Computed values

We ran r²SCAN on a tin-on-niobium substitution (Sn_Nb) in monoclinic NbAlO4 (16.7% Sn) and found that its lattice constant a is 12.15 Å, its lattice constant b is 3.778 Å, its lattice constant c is 6.500 Å, its mean distance from the doped site to its 6 nearest neighbours is 2.052 Å and its change in volume per atom is 0.938 %.

When TiTaCo3Cu [R3m] is calculated with r²SCAN, the density of states within about 0.4 eV of the Fermi level is 1.237 states/eV per atom.

We ran r²SCAN on the (100) surface of RhAu3Cu4 [C2/m] (8.0 Å film) (remark: doubtful) and found that its density of states within about 0.2 eV of the Fermi level is 0.437 states/eV per atom.

We ran GGA-PBEsol on the (100) surface plane of Co4HfAs2 [#136] (3.5 Å film) and found that its mean distance to the nearest neighbour is 2.381 Å, its distance between the film's outermost nuclei is 3.009 Å and its shortest distance between two atoms is 2.293 Å.

We ran HSE03 on a chromium-on-iron substitution (Cr_Fe) (next to 4 B, 6 Co, 4 Fe and 1 Ni) in NiCo4Fe3B4 [#38] (1 in 9) and found that its density of states within about 0.4 eV of the Fermi level is 0.315 states/eV per atom, its spin polarisation near the Fermi level is -29.44 %, its net spin moment of the cell is 42.58 μB and its largest spin moment on one atom is 2.865 μB.

We ran DFT-LDA on the neutral germanium vacancy (V_Ge) (3-fold site) in Zr3Ni2Ge4 [#12] (27-atom cell, from the pure elements) (remark: doubtful: it includes the strain energy of another functional's geometry) and found that its formation energy is 3.2 eV.

When Fe substituting for Ni in TaNi4Cu [F-43m] (1 in 16) is calculated with r²SCAN, the density of states within about 0.4 eV of the Fermi level is 0.680 states/eV per atom, the spin polarisation near the Fermi level is -9.25 %, the net spin moment of the cell is 4.063 μB and the largest spin moment on one atom is 2.739 μB.

When a phosphorus-on-arsenic substitution (P_As) in a sheet of InAsS3 (1 in 4) is calculated with r²SCAN, the substitution energy is 0.2 eV.

We ran GGA-PBEsol on KIO2F2 [#29] and found that its formation energy is -1.6 eV/atom. Experiment gives it a formation enthalpy of -1.514 eV/atom (298 K, solution calorimetry).

We ran GGA-PBEsol on the (100) surface plane of Ag4Au4Pt [#139] (8.5 Å film) and found that its surface energy is 1.3 J/m2.

We ran rVV10 on a neutral Cu interstitial in Bi2Sb4SeTe8 [P3m1] (45-atom cell) and found that its calculated gap between filled and empty levels is 0.000 eV.

When a (110) slab of CdLi2Sb (about 7 Å thick, with Zn for the outermost Cd) is calculated with GGA-PBEsol, the density of states within about 0.2 eV of the Fermi level is 0.281 states/eV per atom.